| compound | symmetry | system | method | remark | result | experiment |
|---|---|---|---|---|---|---|
| NaMgAsO4 | I-4 | - | GGA-PBEsol | - | frequency of the lowest Γ-point optical mode (negative values denote imaginary frequencies) 143.3 cm-1; mean electronic dielectric constant ε_∞ 2.482; long-wavelength refractive index n_∞ averaged over polarisation directions 1.575; birefringence n_∥ − n_⊥ relative to the optic axis 0.014 | - |
| C6H9N5Pd | P-1, #2 | 8 GPa | r2SCAN+D3(BJ) | - | volume per atom 7.7 A^3/atom | C6H9N5Pd (P-1) at ambient pressure: volume = 10.02 Å³/atom (150 K, diffraction) |
| strontium hafnium oxide (SrHfO3) | P63/mmc, #194 | - | r²SCAN | - | average electron effective mass 0.58 m_0 | - |
| C13H10N4Te5 | C2, #5 | (010)-plane biaxial strain: +1.5% | r2SCAN+D4+SOC | doubtful | average electron effective mass 2.97 m_0 | - |
| VCrIr6 | P4/mmm | - | revTPSS | - | net magnetic moment μ 0.19 μ_B/atom | - |
| cesium trichlorocobaltate(II) (CsCoCl3) | P63/mmc, #194 | (0001)-plane biaxial strain: +1.5% | r²SCAN | - | unit cell dimension a 7.358 Å; cell parameter along the c axis 5.957 Å; ρ 3.546 g/cc; average nearest-neighbor distance 2.688 Å; minimum first-shell distance around Co 2.439 Å; longest Co–neighbour distance in the first coordination sphere 2.439 Å | unstrained CsCoCl3 (hexagonal, CsNiCl3 type, P63/mmc): a = 7.19, c = 6.03 Å |
| InGaB2P4 | P1, #1 | - | MACE-MPA-0 (machine-learned potential) | - | E_form -0.04 eV per atom | - |
| Hg3Al2Se6 | R3, #146 | - | GW (G₀W₀@r2SCAN) | - | computed band gap E_g 1.56 eV | - |
| MgCu2HfSe4 | I-4, #82 | - | GGA-PBEsol | - | volume per atom 23.3 A^3/atom | - |
| Cs2Se5 | C2/m, #12 | - | PET-OMAD-S (machine-learned potential) | - | G_H 7.46 GPa; VRH Young's modulus 18.56 GPa; Poisson's ratio from the Hill-averaged bulk and shear moduli 0.244; longitudinal wave velocity of the polycrystalline aggregate 2.152 km/s; isotropic aggregate V_S 1.253 km/s; Debye temperature from elastic constants 129.1 K | - |
| BaSr4Mg4 | I4/mmm, #139 | - | GGA-PBEsol | - | incompressibility 18 GPa | - |
| Sr2P2O5 | Immm, #71 | - | GGA-PBEsol | - | computed smallest direct gap 0.846 eV | - |
| PuPt2 | Fd-3m | - | r²SCAN | - | volume per atom 19.0 A^3/atom | volume = 18.53 Å³/atom (diffraction) |
| CdMoIr2 | P4/mmm | - | GGA-PBEsol | without LO-TO splitting | highest optical phonon frequency at Γ 238 cm-1 | - |
| TiSTe | R-3m, #166 | - | rev-vdW-DF2 | - | E_form -1.11 eV per atom | - |
| Ca2PtNi3 | R-3m, #166 | - | SG4 | - | density of states N(E) averaged over approximately E_F ± 0.2 eV 0.880 states/eV per atom | - |